Simulation summary

compound & space group & case & theory & remark & result & expt. \\
\hline
PtTa(101) surface & P4/mmm, #123 & film thickness 9.2 Å & DFT-LDA & doubtful: it includes the strain energy of another functional's geometry & surface energy 2.59 J/m2 & - \\
Hg3SeTe5Zn3 & Pm, #6 & Li substitutional on Hg (Li(Hg)) (site 2 of 3), on 1 of 6 sublattice sites & SevenNet-l3i5 (machine-learned potential) & - & substitution energy -1.19 eV & - \\
Sc3RuAg2 & P4/mmm & - & GGA-PBEsol & without LO-TO splitting & highest zone-center phonon 295 cm-1 & - \\
strontium trisulfide(010) surface & Aea2, #41 & film thickness 12.1 Å & GGA-PBEsol & - & electron affinity 3.71 eV & - \\
Au2AsPO8 & C2 & - & r2SCAN+D3(BJ) & - & formation energy -1.15 eV/atom & - \\
Mg2NiRhSb2 & Ibam, #72 & - & HSE & - & computed band gap 0.00 eV & - \\
Ag2CaSr2 & P4/mbm, #127 & neutral Ag interstitial (Ag(i)), 30-atom supercell & r2SCAN+D4 & - & density of states within about 0.4 eV of the Fermi level 0.631 states/eV per atom & - \\
Al4FeMn & P4/mmm, #123 & - & GGA-PBEsol & - & density of states within about 0.4 eV of the Fermi level 0.524 states/eV per atom; spin polarisation near the Fermi level -44.08 %; largest spin moment on one atom 1.077 μB & - \\
9R-BaRuO3 & R-3m & Ag substituting for Ru (site 2 of 2), 1 in 6 & HSE & doubtful: it includes the strain energy of another functional's geometry & substitution energy 4.24 eV & - \\
As7Ga8Sb & Pm, #6 & Fe substitutional on Ga (Fe(Ga)) (site 3 of 8), on 1 of 16 sublattice sites & r²SCAN & - & computed gap between filled and empty levels 0.000 eV & - \\
La2Lu2O9Y2 & P-3m1, #164 & Hf substitutional on Y (Hf(Y)), on 1 of 6 sublattice sites & r²SCAN & - & substitution energy 1.68 eV & - \\
GaI4Na3 & I4/mmm, #139 & Si substitutional on Ga (Si(Ga)), on 1 of 4 sublattice sites & r²SCAN & - & substitution energy 2.95 eV & - \\
Al3GaInP5(11-20) surface & R3m, #160 & film thickness 7.8 Å & LAK & - & electron affinity 3.98 eV & - \\
HfIn2MgO6 & R3, #146 & neutral Mg monovacancy (V(Mg)), 40-atom cell, chemical potentials of the pure elements & PET-OMat-S (machine-learned potential) & - & formation energy 8.71 eV & - \\
Mg2Pd9Ti & P4/mmm, #123 & neutral Pd-on-Mg antisite defect (Pd(Mg)), 48-atom supercell & r²SCAN & - & density of states within about 0.4 eV of the Fermi level 0.790 states/eV per atom & - \\
CoF6Rh & R-3, #148 & - & HSE & doubtful & computed band gap 0.35 eV & - \\
Br2IZr & Cmcm, #63 & - & DFT-LDA & - & density of states within about 0.4 eV of the Fermi level 0.709 states/eV per atom & - \\
kesterite Cu2GeTe4Zn & - & Mn substitutional on Ge (Mn(Ge)), on 1 of 4 sublattice sites & DFT-LDA & doubtful: the moment doesn't fit the electron count, so bands are partly filled on this k-mesh & net spin moment of the cell 3.394 μB; largest spin moment on one atom 3.969 μB & - \\
AgIn2Yb & Cmcm, #63 & - & r²SCAN & doubtful: two programs disagree under PBEsol & formation energy -0.43 eV/atom & - \\
F4La2S2Sr & I4/mmm, #139 & Ba substitutional on La (Ba(La)), on 1 of 10 sublattice sites & HSE & - & computed widest gap near the Fermi level 2.832 eV; computed gap between filled and empty levels 0.000 eV & - \\
AsHgSb & P3m1, #156 & Si substitutional on Sb (Si(Sb)), on 1 of 9 sublattice sites & optB86b-vdW & doubtful & density of states within about 0.4 eV of the Fermi level 0.304 states/eV per atom & - \\
germanium diiodide & P63mc, #186 & - & r2SCAN+rVV10 & - & computed smallest direct gap 2.217 eV & GeI2 (P-3m1): band gap = 2.59 eV (optical measurement) \\
AlGa4La5 & P4/mmm, #123 & - & r2SCAN+D4+SOC & - & density of states within about 0.4 eV of the Fermi level 0.542 states/eV per atom & - \\
FeMnS3(010) surface & P21/m, #11 & film thickness 9.7 Å & GGA-PBEsol & doubtful & magnetic moment 0.33 μB/atom & - \\